Computed values

Formula, Space group, System, Method, Remark, Result, measured
chalcopyrite copper aluminum selenide, -, "C_Se defect, 12.5% C-doped", r2SCAN, -, lattice constant c 10.70 Å; average nearest-neighbor distance at the 4-coordinate dopant site 1.932 Å; relative change in volume per atom -6.839 %, -
Ruddlesden-Popper F₇K₃Ni₂, -, "Se_F defect (site 3 of 3), 1 in every 14 substituted", r2SCAN, not the ground state, lattice constant c 21.25 Å; average nearest-neighbor distance at the 2-coordinate dopant site 2.276 Å; relative change in volume per atom 8.585 %, -
zirconium(IV) molybdate (ZrMo₂O₈), "C2/m, no. 12", -, PBEsol, doubtful, lattice constant c 6.218 Å, -
2H-niobium(IV) selenide, "P6₃/mmc, no. 194", "Sc_Nb defect, 25% Sc-doped", r2SCAN+D3(BJ), doubtful: a label or description may not fit the structure that was computed, lattice constant c 13.04 Å, -
nickel(II) aluminate (NiAl₂O₄), "I4₁/amd, no. 141", "Si_O defect, 1 in every 16 substituted", PBEsol, -, lattice constant c 8.088 Å; average nearest-neighbor distance at the 4-coordinate dopant site 2.167 Å; relative change in volume per atom 5.172 %, -
Bi₆O₈S, "R3̄, no. 148", "Ge_Bi defect, 16.7% Ge-doped", PBEsol, doubtful, lattice constant c 19.87 Å, -
FeO₆Pb₂Sn, "R3, no. 146", -, r2SCAN+rVV10, doubtful, lattice constant c 19.02 Å, -
O₄V₂Zn, "I4₁/amd, no. 141", "Gd_V defect, 1 in every 8 substituted", PBEsol, not the ground state, lattice constant c 8.360 Å; average nearest-neighbor distance at the 6-coordinate dopant site 2.239 Å; relative change in volume per atom 4.255 %, -
Lu₆O₁₂W, "R3̄, no. 148", "S_O defect (next to 4 Lu), 8.33% S-doped", r2SCAN, -, lattice constant c 9.365 Å; average nearest-neighbor distance at the 4-coordinate dopant site 2.610 Å; relative change in volume per atom 7.845 %, -
AgBi₂Pd₉, "P4/mmm, no. 123", "Zn_Pd defect (site 2 of 4), 1 in every 18 substituted", r2SCAN, -, lattice constant c 12.25 Å; average nearest-neighbor distance at the 12-coordinate dopant site 2.878 Å; relative change in volume per atom 0.433 %, -
H₆K₂O₆Sn, "R3̄, no. 148", -, r2SCAN, doubtful, lattice constant c 12.59 Å, "a = 6.541, c = 12.813 Å (single crystal, single-crystal X-ray diffraction)"
CdHg₂MgS₄, "P4̄m2, no. 115", -, HSE06, doubtful: two programs disagree under PBEsol, lattice constant c 11.61 Å, -
AgDyTe₂, "P4̄2₁m, no. 113", -, PBEsol, doubtful, lattice constant c 4.704 Å, -
AcH₆Rh, "R3̄m, no. 166", "Ti_Rh defect, 1 in every 4 substituted", r2SCAN, -, lattice constant c 12.94 Å; average nearest-neighbor distance at the 6-coordinate dopant site 1.833 Å; relative change in volume per atom 0.141 %, -
In2BSb3, I-4m2, "S substituting for Sb (next to 2 B), 1 in 15", r2SCAN, -, lattice constant c 18.75 Å; relative change in volume per atom -0.077 %, -
scheelite-type barium molybdate(VI), -, "Si_O defect, 1 in every 16 substituted", HSE06, -, lattice constant c 13.81 Å; average distance from the dopant atom to the nearest neighboring atom 1.782 Å; relative change in volume per atom 6.117 %, -